At the PET-OMat-S (machine-learned potential) level, NbCo4Ge6 (space group I-42m) shows a second-order elastic constant C44 of 24.44 GPa, a Poisson's ratio νH in the Hill approximation of 0.353, a longitudinal sound speed in the polycrystalline material of 5.087 km/s, a transverse acoustic velocity vT in polycrystalline form of 2.425 km/s and a Debye temperature from elastic wave velocities of 330.3 K.

At the MS-PBEl level, Co3Pd (space group Pmmn) shows an electronic DOS in a window of about ±0.2 eV centered on the Fermi energy of 0.573 states/eV per atom, a spin polarization around the Fermi energy of -56.44 % and a maximum spin magnetic moment on a single atom of 1.952 Bohr magnetons.

At the HSE level, Ag5BiO5 (space group C2/m) (+1.6% biaxial strain in the (001) plane) (remark: doubtful: the average over energy may be far from the value at the Fermi level itself, and can even change the other way) shows an electronic DOS in a window of about ±0.4 eV centered on the Fermi energy of 0.222 states/eV per atom.

At the PET-OMat-S (machine-learned potential) level, TiAgSi2 (space group P4/nmm) shows an atomic volume of 15.4 Å³/atom.

At the r2SCANh level, ytterbium(II) iodide (YbI2) (space group Pnnm) (+3.6% shear strain between [001] and [100]) shows a lowest photon energy hν with α ≥ 10 μm⁻¹ of 5.613 eV, a reflectance R at λ = 589 nm of 10.61 %, a 589 nm refractive index of 1.966, a 589 nm extinction coefficient of 0.000, a 193 nm refractive index of 2.694 and a 193 nm extinction coefficient of 1.063.

According to LDA, Rb3FeO4 (space group I4/mmm) (on the lattice of K3FeO4) has a net spin moment of 0.56 μ_B/atom.

At the r2SCAN+D3(BJ) level, S (space group P3221) (+1.5% biaxial strain in the (11-20) plane) (remark: doubtful) shows an effective mass of electrons of 0.60 m_e.

At the r2SCAN+D3(BJ) level, C10H6Cl2N2S2 (space group P-1) (at 1 GPa) shows an atomic volume of 11.6 Å³/atom. Experimentally, C10H6Cl2N2S2 (P-1) at ambient pressure has a volume of 12.72 Å³/atom (153 K, diffraction).

According to r2SCAN+SOC, Hg5S2Se2Te (space group C2/m) has a calculated energy gap of 0.00 eV.

According to HSE, monoclinic indium niobate has a calculated energy gap of 4.81 eV.

At the HSE level, BeCd3SeTe3 (space group Cm) shows a calculated energy gap of 1.64 eV.

According to HSE06+D3(BJ), C6H10S6 (space group C2) (at 6 GPa) has a calculated Eg^dir of 2.658 eV.